Simulation summary

Calculations on delta-GaSe (#186) with r²SCAN+rVV10 yield a hole eff. mass (ab plane) of 1.6 m_e and a hole eff. mass (c direction) of 0.15 m_e. In the lab, GaSe (P63mc) shows a hole mass of 2.16 m_e (film, 1 layer, in the basal plane, room-temperature ARPES) and a hole mass of 1.17 m_e (film, 3 layers, in the basal plane, room-temperature ARPES). Calculations on triclinic Ag2Mn3(P2O7)2 (#2) with r²SCAN+U yield a hole mass m_h at 10 degrees from [111] of 35 m_e. With r²SCAN+rVV10, we obtain for monoclinic Rb2LaScSe4 (#10) a hole effective mass at 4 degrees from the crystallographic a direction of 0.43 m_e, an effective mass of holes in the b direction of 0.85 m_e and an effective mass of holes at 4° to the ab-plane normal of 3.6 m_e. Calculations on monoclinic TlBS3 (#9) with r2SCAN yield a hole effective mass at 6 degrees from the crystallographic a direction of 1.1 m_e, an effective mass of holes in the b direction of 1.6 m_e and an effective mass of holes at 6° to the ab-plane normal of 3.5 m_e. With r²SCAN+rVV10, we obtain for monoclinic C4H16Cd2O15S (#15) an effective mass of holes in the b direction of 8.7 m_e, a hole effective mass perpendicular to the ab plane of 20 m_e and a m_h* (∥ a) of 38 m_e. Calculations on CoGaAlO4 (P4122) with r²SCAN+U yield a hole eff. mass (ab plane) of 2.8 m_e and a hole eff. mass (c direction) of 3.0 m_e. Calculations on rhombohedral Rb4KTl3Br8 (#166) with r²SCAN+rVV10 yield a hole eff. mass (ab plane) of 3.9 m_e and a hole eff. mass (c direction) of 5.0 m_e. With r²SCAN+rVV10, we obtain for C16H6CoN10 (P21/c) an effective mass of holes in the b direction of 1.4 m_e and a hole eff. mass (c direction) of 1.9 m_e. Calculations on monoclinic LiTaSiO5 (#14) with r2SCAN yield a m_h* normal to the bc plane of 1.7 m_e, a hole eff. mass (c direction) of 4.2 m_e and an effective mass of holes in the b direction of 6.4 m_e. With r²SCAN+U, we obtain for monoclinic ZnNiGe2O6 (#15) a hole eff. mass (c direction) of 2.5 m_e, an effective mass of holes in the b direction of 6.2 m_e and a m_h* normal to the bc plane of 41 m_e. With r²SCAN+U, we obtain for tetragonal KCoO2 (#122) a hole eff. mass (ab plane) of 5.7 m_e and a hole eff. mass (c direction) of 4.7 m_e. With r²SCAN+U, we obtain for monoclinic FePO4·H2O (#15) an effective hole mass along a direction tilted 19° from the c axis of 1.7 m_e, an effective mass of holes in the b direction of 2.5 m_e and a hole effective mass at 19° from the normal to the bc plane of 5.8 m_e. With r2SCAN, we obtain for rhombohedral BaCa(SeO4)2 (#148) a hole eff. mass (ab plane) of 4.6 m_e and a hole eff. mass (c direction) of 5.7 m_e. Calculations on BiScCl6 (C2) with r²SCAN+rVV10 yield a hole effective mass at 4° from the normal to the bc plane of 2.0 m_e, an effective hole mass along a direction tilted 4° from the c axis of 3.8 m_e and an effective mass of holes in the b direction of 4.0 m_e. With r²SCAN+rVV10, we obtain for SnGeS2 (Pm) a hole effective mass at 8 degrees from the crystallographic a direction of 0.23 m_e, an effective mass of holes in the b direction of 0.44 m_e and an effective mass of holes at 8° to the ab-plane normal of 0.63 m_e. Calculations on C6H16Cl4N2O4Pd (P-1) with r²SCAN+rVV10 yield a hole effective mass at 6° from the normal to the bc plane of 13 m_e and a hole effective mass m_h* at 5° from [010] of 42 m_e. With r2SCAN, we obtain for orthorhombic Ag2CdF4 (#65) a hole eff. mass (c direction) of 1.1 m_e, a m_h* (∥ a) of 1.2 m_e and an effective mass of holes in the b direction of 22 m_e. Calculations on Cs2KMnCl6 (I4/mmm) with r²SCAN+U+rVV10 yield a hole eff. mass (ab plane) of 12 m_e and a hole eff. mass (c direction) of 0.89 m_e. With r²SCAN+U, we obtain for Ca2Co3O8 (P-1) a hole mass m_h at 4 degrees from [011] of 2.1 m_e, a [01−1] hole mass of 4.4 m_e and a hole effective mass at 2° from the normal to the bc plane of 11 m_e. With r2SCAN, we obtain for orthorhombic Ho2S3 (#62) a hole eff. mass (c direction) of 0.44 m_e, a m_h* (∥ a) of 0.86 m_e and an effective mass of holes in the b direction of 1.8 m_e. Calculations on monoclinic Na2BaCeBr8 (#10) with r²SCAN+rVV10 yield a hole mass m_h at 9 degrees from [101] of 0.53 m_e and a hole mass m_h at 9 degrees from [10−1] of 6.3 m_e. With r2SCAN, we obtain for monoclinic Hg4SiS6 (#9) a m_h* (∥ a) of 1.3 m_e, an effective mass of holes in the b direction of 1.6 m_e and a hole effective mass perpendicular to the ab plane of 3.8 m_e. Calculations on triclinic C12H24MgO2 (#2) with r²SCAN+rVV10 yield an effective hole mass along a direction tilted 6° from the c axis of 8.3 m_e. Calculations on trigonal RbKPtC2 (#156) with r2SCAN yield a hole eff. mass (c direction) of 0.16 m_e.